## MgRb2CsBr5 [Immm, #71], (100) slab, 7.9 Å film
HSE06 results
calculated band gap: 4.02 eV

## InGa2P2Sb [Cm], (010) surface, 4.1 Å film
HSE06 results
calculated band gap: 2.31 eV

## ZrIn2Te3 [C2/m, #12]
HSE06 results
calculated band gap: 0.00 eV

## Cu2NiRh [R-3m, #166], (11-20) slab, 6.4 Å film
HSE06 results
calculated band gap: 0.00 eV

## Ir6MnTi5 [P2/m, #10]
PBEsol+DMFT results
remark: not the ground state
calculated band gap: 0.00 eV

## Ag3O [P-31m, #162]
vdW-DF-cx results
calculated band gap: 0.00 eV

## IrCo5V4Ti2 [Imm2, #44]
HSE06 results
calculated band gap: 0.00 eV

## WGe2 [I4/mmm]
HSE06 results
calculated band gap: 0.00 eV

## Sn4Au4Cu3Ag [C2/m, #12], (010) slab, 13.1 Å film
r²SCAN results
calculated band gap: 0.00 eV

## NiRb2S2 [Immm, #71]
HSE06 results
calculated band gap: 2.62 eV

## Zr5ScN6 [C2/m, #12], (010) slab, 14.5 Å film
v2-sregTM results
calculated band gap: 0.00 eV

## Ni6PtMn2 [C2/m, #12]
PBEsol+DMFT results
calculated band gap: 0.00 eV

## PtTe2 [P63mc], sheet, 3 layers
r2SCAN+rVV10 results
calculated band gap: 0.00 eV
experimental value: PtTe2 (layered 1T, P-3m1): band gap 0.5 eV (monolayer, scanning tunneling spectroscopy)

## Ni5Nb3Sb5 [C2, #5]
LDA results
calculated band gap: 0.43 eV

## Ga2PBi [I-42d, #122], (110) slab, 4.2 Å film
HSE06 results
calculated band gap: 1.90 eV

## SrO2, thin film exposing the (100) face, about 10 Å thick
HISS results
calculated band gap: 4.81 eV

## Mo2TaTi [P4mm, #99]
HISS results
calculated band gap: 0.00 eV

## Ga2S2Te [R-3m], sheet, 1 layer
r2SCAN+D3(BJ) results
calculated band gap: 0.00 eV

## ZnNi2Co [I4/mmm, #139], (100) slab, 3.5 Å film
SOGGA results
calculated band gap: 0.00 eV

## Pd3Pt [P-6m2, #187], (11-20) slab, 6.8 Å film
optB88-vdW results
calculated band gap: 0.00 eV

## ZnBaO2 [Pna21, #33]
r²SCAN results
calculated band gap: 2.72 eV

## SnRh2Fe [I4/mmm, #139], (100) slab, 8.2 Å film
HSE06 results
calculated band gap: 0.00 eV

## ZnCd2PbSe4 [Cm, #8], (010) slab, 10.6 Å film
N12 results
calculated band gap: 1.12 eV

## Sn3PbCd4S8 [Pmm2, #25]
revM06 results
calculated band gap: 2.17 eV